Computed values

Calculations on PtTe (Cmcm) with PET-OMAD-S (machine-learned potential) yield a V/N of 21.7 A^3/atom. Experiment gives PtTe (P63/mmc) a volume of 19.93 Å³/atom (diffraction).
With LDA, we obtain for cubic AlCo4Si3 (Im-3m, cubic) a magnetization M of 0.24 μ_B/atom.
Calculations on orthorhombic Cu3SbS2Te2 (Cmm2, orthorhombic) (on the lattice of Cu3VS2Te2) with MS-PBEl yield a calculated energy band gap of 0.00 eV.
Calculations on cubic RhRuZr2 (Fm-3m, cubic) with PET-OMat-S (machine-learned potential) yield a polycrystalline shear modulus in the Voigt-Reuss-Hill approximation of 39.41 GPa, a Young's modulus (Voigt–Reuss–Hill average) of 109.7 GPa, a C11 of 214.8 GPa, a C12 of 146.1 GPa, a C44 of 43.20 GPa and a νH of 0.392.
With HSE06, we obtain for rhombohedral AlPdSr2 (R3m, rhombohedral) (remark: doubtful: it includes the strain energy of another functional's geometry) a formation energy from the elements of -0.53 eV/atom.
With HSE06, we obtain for otavite (CdCO3) (R-3c, rhombohedral) (at 1.5 GPa) a calculated energy band gap of 4.54 eV.
Calculations on triclinic ordered Ag2TiSTe1.5Se0.5 (P1, triclinic) with LDA yield a V/N of 23.8 A^3/atom.
With HSEsol, we obtain for cubic FeMoHf2 (Fm-3m, cubic) (remark: doubtful) an average electron speed at the Fermi level of 3.534 10⁵ m/s.
With GAM, we obtain for monoclinic CsNO2 (C2, monoclinic) (remark: without LO-TO splitting) a highest-frequency Γ mode without LO–TO splitting of 1375 1/cm.
With PBEsol+SOC, we obtain for rhombohedral MoNa2Br6 (R-3, rhombohedral) a DOS within ~0.2 eV of EF of 0.597 states/eV per atom, a maximum spin magnetic moment on a single atom of 1.686 μ_B and a largest orbital moment magnitude on any atom of 0.151 μ_B.
With HSE06, we obtain for trigonal Y2O2Se (P-3m1, trigonal) (+1.2% biaxial strain in the (0001) plane) a calculated minimum direct band gap of 3.486 eV.
With DD-RSH-CAM, we obtain for monoclinic ordered LaSe0.25S0.75At (Cm, monoclinic) a calculated energy band gap of 3.53 eV.